DFT results

| Crystal | Space group | Case | Theory | Remark | Atomic volume [A^3/atom] | measured |
|---|---|---|---|---|---|---|
| Ti-Mo-Co compound Ti5MoCo4 | P4/mmm | +0.75% biaxial strain in the (110) plane | MACE-MPA-0 (machine-learned potential) | - | 13.8 | - |
| ZnTiO3 | Cmc21 | - | vdW-DF2 | - | 11.5 | - |
| ordered CuIn0.5Ga0.5Te2 | I-42m | - | r2SCAN+D3(BJ)-ATM | - | 28.4 | - |
| Sc3C2 | R-3c | - | PET-OMat-S (machine-learned potential) | - | 15.3 | - |
| Cr2Ta2C3 (chromium tantalum carbide) | C2/m | +3% biaxial strain in the (010) plane | HSE | - | 11.1 | - |
| La-Lu-Pt compound LaLuPt2 | Amm2 | - | BEEF-vdW | - | 23.8 | - |
| Cd2SrAs2 (cadmium strontium arsenide) | P-3m1 | - | HSE | - | 26.0 | - |
| ScGaN2 | P2/m | +1.2% biaxial strain in the (100) plane | HSE | - | 10.5 | - |
| CoC2N2S2 | C2/m | at 2 GPa | rVV10 | doubtful | 14.4 | CoC2N2S2 (C2/m) at ambient pressure: volume 16.55 Å³/atom (2 K, diffraction) |
| GaSeF | P2_1/m | - | LDA | - | 19.6 | - |
| Zr-Ti-Zn compound ZrTiZn | I4mm | - | PET-OMat-S (machine-learned potential) | - | 18.4 | - |
| beta-cristobalite silica | I-42d | +1.5% biaxial strain in the (110) plane | MACE-MPA-0 (machine-learned potential) | - | 16.2 | unstrained SiO2 (P3221): volume 12.54 Å³/atom (diffraction) |
| ordered ZnS0.25Se0.5Te0.25 | Amm2 | - | LDA | - | 22.4 | - |
| Ca3Cu2Zn2P4 (calcium copper zinc phosphide) | P-3m1 | -3% uniaxial strain along [0001] | r²SCAN | - | 18.2 | unstrained Ca3Cu2Zn2P4 (P-3m1): volume 18.71 Å³/atom (diffraction) |
| ordered Hg0.25Zn0.75Se | Amm2 | - | Stillinger-Weber (force field) | - | 24.0 | - |
| B3AlP3As | Amm2 | - | MS0 | - | 14.4 | - |
| BaPtBiO6 (barium platinum bismuth oxide) | P312 | +0.5% uniaxial strain along [11-20] | GGA-PBEsol | - | 16.3 | - |
| Rh4NiIrAl6 | I4/mmm | - | HSE03 | - | 13.0 | - |
| BeZn4S5 (beryllium zinc sulfide) | I-4m2 | -1.2% biaxial strain in the (001) plane | GGA-PBEsol | - | 17.9 | - |
| Ta-Nb-Ag compound TaNbAg3 | Cmcm | - | r²SCAN | - | 17.3 | - |
| Ta-Ru-Co-Al compound TaRuCoAl | P4mm | - | MS-B86bl | - | 13.8 | - |
| ruthenium aluminide | P2_13 | - | rev-vdW-DF2 | - | 14.0 | RuAl (Pm-3m): volume 13.39 Å³/atom (diffraction) |
| Bi4O7 (bismuth oxide) | P-1 | - | r²SCAN | - | 15.6 | volume 15.47 Å³/atom (diffraction) |
| ordered TiTa0.5Nb1.5 | P3m1 | - | GGA-PBEsol | - | 17.2 | - |